Calculated properties

HSE06 run on SrPb4(PO4)3(OH) (P63) finished: computed band gap = 5.09 eV
r2SCAN+rVV10 run on rhombohedral HoMo6Se6S2 (R-3) (remark: 4f levels left out) finished: computed band gap = 0.00 eV
DD-r2SCANH with spin-orbit coupling run on KAgTe (P63/mmc) finished: computed band gap = 1.60 eV
HSE06 run on tetragonal Cs3Ca2I7 (I4/mmm) finished: computed band gap = 4.74 eV
HSE06 run on antifluorite dipotassium oxide finished: computed band gap = 3.23 eV
r2SCAN+rVV10 run on SrZnAsP (Imm2) finished: computed band gap = 0.12 eV
r2SCAN+rVV10 run on tetragonal ScMoCrGa (P42/mmc) finished: computed band gap = 0.17 eV
PBE0 run on zinc-blende cadmium telluride (F-43m) finished: computed band gap = 2.09 eV [observed: band gap = 1.49 eV (zincblende, 298 K, direct)]
HSE06 run on tetragonal YOCl (P4/nmm) finished: computed band gap = 6.49 eV
LDA run on monoclinic PtO(SO4) (C2/c) finished: computed band gap = 0.00 eV
HSE06 run on cubic Th3As4 (I-43d) finished: computed band gap = 0.59 eV [observed: band gap = 0.43 eV (experimental value quoted from the Gmelin handbook)]
HSE06 run on Mg2ZnAs2 (P42/nmc) finished: computed band gap = 0.99 eV
r2SCAN+rVV10 run on monoclinic Li2CeIBr5 (Cm) finished: computed band gap = 1.16 eV
r2SCAN run on monoclinic SrRh2O4 (P21/m) finished: computed band gap = 1.73 eV
PBEsol run on tetragonal LaZn2Sn2 (I4/mmm) finished: computed band gap = 0.00 eV
r2SCAN run on orthorhombic ReRhPt (Pnma) finished: computed band gap = 0.00 eV
r2SCAN run on orthorhombic LiHg2Zn (Cmcm) finished: computed band gap = 0.00 eV
HSE06 run on tetragonal LaCdAsO (P4/nmm) finished: computed band gap = 1.84 eV
HSE06 run on tetragonal CsHgCl (P4/nmm) finished: computed band gap = 1.16 eV
HSE06 run on trigonal SrMg2As2 (P-3m1) finished: computed band gap = 1.96 eV
HSE06 run on CuAlSn2P4 (I-42m) finished: computed band gap = 1.14 eV
HSE06 run on rhombohedral LiVWO6 (R3) finished: computed band gap = 3.81 eV
r2SCAN run on La2CoCuI (Amm2) finished: computed band gap = 0.00 eV
HSE06 run on orthorhombic CsGeBrCl2 (Pna21) finished: computed band gap = 4.00 eV